| Crystal | Symmetry | Theory | Result | experimental value |
|---|---|---|---|---|
| Ag2GeSeS2 | Cmc21 | r2SCANh | calculated minimum direct band gap 1.48 eV; calculated electronic band gap E_g with SOC included 1.45 eV; theoretical density 5.08 g/cm³; signed distance to the hull of all other phases (positive above) 8 meV atom⁻¹ | - |
| Ba2CoO4 | Pnma | DFT (r2SCAN) | highest magnetic moment on any atom 2.90 μ_B; saturation magnetization 0.00 T; min(E_non-FM) − E_FM -19.4 meV per magnetic atom | Ba2CoO4 (P21/c): ordered moment = 2.69 μB (for Co, at 5 K, by neutron diffraction, on a single crystal) |